Calculated properties

formula  space group  system  experiment  functional  remark  result
WTi2VO8  No. 12  +1% (010) biaxial strain  -  GGA-PBE  -  a-axis lattice constant 9.491 Å; lattice parameter b 5.893 Å; length of lattice vector c 4.745 Å; volumetric mass density 5.738 g/cm³; average distance from each atom to its closest neighbor 1.962 Å; minimum first-shell distance around O 1.941 Å
InGaSe2  P4/mmm  +4.5% biaxial strain in the (001) plane  -  SCAN  doubtful  mean carrier speed at the Fermi energy 8.189 10⁵ m/s; strain energy 19.11 meV per atom
BaPtPb  No. 187  -  -  PET-MAD-S 1.6 (machine-learned potential)  -  c44 22.04 GPa; VRH Poisson's ratio 0.387
ferrous oxide  No. 225  -  a = 4.3 Å (wustite, NaCl type, Fe-deficient, Fe0.83-0.95O), density = 5.8 g/cm³ (293 K)  GGA-PBEsol  -  a-axis lattice constant 4.249 Å; volumetric mass density 6.221 g/cm³; average distance from each atom to its closest neighbor 2.124 Å; minimum first-shell distance around O 2.124 Å; first-shell O bond distance (max.) 2.124 Å
ordered Sn0.5Ge0.5O2  No. 65  +1% (001) biaxial strain  -  rigid-ion Morse (force field)  -  strain energy 3.070 meV per atom; half-trace of the in-plane stress tensor (compression negative) 4.556 GPa
CuPt-ordered Ga0.5Al0.5As  -  under uniaxial strain of +3% in the [0001] direction, other dimensions fixed  -  GGA-PBE  -  computed band gap Eg 0.5 eV
Nd3CoB4  No. 71  -  -  GGA-PBE  -  a-axis lattice constant 4.175 Å; lattice parameter b 4.792 Å; length of lattice vector c 13.43 Å
Ga3Al2NSb4  No. 44  -  -  GGA-PBEsol  -  computed band gap Eg 0.0 eV
ordered Ga0.5Al0.5P  No. 156  ε_[11-20] = -1.5%, uniaxial  -  MS2  -  atomic volume 20 Å³ per atom
V2RuCoGe2  Pmn21  -  -  GGA-PBEsol  -  electronic density of states near the Fermi level (within about 0.4 eV) 1.002 states/eV per atom
Nb  Im-3m  -  shear modulus = 37.5 GPa (bcc), Young's modulus = 103 GPa, C11 = 247 GPa (bcc), C12 = 134.5 GPa (bcc, single crystal, 300 K), C44 = 28.4 GPa (single crystal, 298 K), Poisson's ratio = 0.397 (bcc, 298 K)  GFN1-xTB (tight binding)  -  GH 35.32 GPa; Hill-averaged Young's modulus 94.83 GPa; c11 141.5 GPa; c12 79.77 GPa; c44 38.63 GPa; VRH Poisson's ratio 0.343
tetragonal perovskite barium titanium oxide  -  +2.4% biaxial (100) strain at constant perpendicular cell length  unstrained BaTiO3 (P4mm): highest zone-centre phonon = 515 cm⁻¹ (single crystal, Raman)  PBE+U  without LO-TO splitting  highest phonon wavenumber at q = 0 (without LO–TO splitting) 462 cm^-1